Computed values

crystal  space group  system  theory  remark  theoretical band gap [eV]  experimental value
TaS2  R-3m  -2.4% uniaxial strain along [1-100]  HSE06+D3(BJ)  -  0.0  -
Hg5CdS4Te2  P3m1  -  SCAN  -  0.0  -
Na8SF6  R-3  -  B3LYP+SOC  -  4.3  -
InCu2SiS4  I-42m  on the lattice of AuCu2SiS4  r2SCAN+D3(BJ)  -  0.0  -
Cs2NaInH6  Fm-3m  at 4.5 GPa  DFT-HSE06  -  2.5  -
wurtzite BP  P6_3mc  -1.2% uniaxial strain along [0001]  HISS  -  2.0  unstrained BP (zincblende, F-43m): band gap = 2.1 eV (300 K)
ordered Mg0.5Hg0.5S  I-42d  -  r2SCANh  -  2.3  -
SiH3Cl  Cmc2_1  at 4 GPa  DD-r2SCANH  -  8.0  -
rhombohedral CuScO2  -  -  evGW0@PBEsol  -  3.9  optical gap = 3.88 eV (3-layer polytype, powder, UV-vis absorption spectra)
MgTeO4  I-4  on the lattice of MgSeO4  HISS  -  6.3  -
ordered Sn0.5Ge0.5  Pmma  -  DFT-HSE06  -  0.0  -
BaAgGa6  P4/mmm  -  HISS+SOC  -  0.0  -
ordered Cd0.2Zn0.8Se0.8Te0.2  R3m  at 0.5 GPa  r2SCANh+SOC  -  0.5  -
Sn4Cd2SeTe5  P3m1  on the lattice of Sn4Ge2SeTe5  DFT-HSE06  -  0.0  -
SrSF  C2/m  -  DFT-HSE06  -  3.9  -
Sc2MgC  R-3m  -  HSE12s  -  0.0  -
Co3PtSi8  Pm-3m  -  DFT (LDA)  -  0.0  -
RaLi2GeSe4  I-42m  -1.6% biaxial strain in the (001) plane  B3PW91  -  2.8  -
ordered Cs1.5Rb0.5LiP  Pm  -3% uniaxial strain along [100]  DFT-PBEsol  -  1.0  -
Au2ScLuO6  P2/m  +4.5% biaxial strain in the (100) plane  HISS  -  2.1  -
β-Bi2O3  -  -  DFT-r2SCAN  -  2.1  band gap = 2.58 eV (β, indirect)
ordered MgSb1.5As0.5  C2  -  HSEsol+SOC  -  1.2  -
HfGa2MgO6  R3  -  DFT-HSE06  -  5.4  -
Zr4C2SbS  P-6m2  -  DFT-HSE06  -  0.0  -
HgAg2GeTe4  I-4  +1.5% biaxial strain in the (001) plane  DFT-r2SCAN  doubtful: the gap is so narrow that the bands may be crossed or inverted  0.1  -
ordered BeZnS1.25Se0.75  P3m1  -  DFT-HSE06  -  3.2  -
ZnCo3Al2  P4/mmm  -  HISS  -  0.0  -
AlGa2B2P5  R3m  -  DFT-r2SCAN  -  1.0  -
ordered Cs0.75Rb0.25Br  Cmmm  +1% uniaxial strain along [001]  DD-RSH-CAM  -  7.6  -
AlS  Pnnm  -  DFT-PBEsol  -  1.8  -
Sn3Ge2Pb  I-4m2  -  DFT-HSE06  -  0.0  -
In5GaAl2O12  P1  +3% biaxial strain in the (100) plane, other dimensions held  DD-r2SCANH  -  4.0  -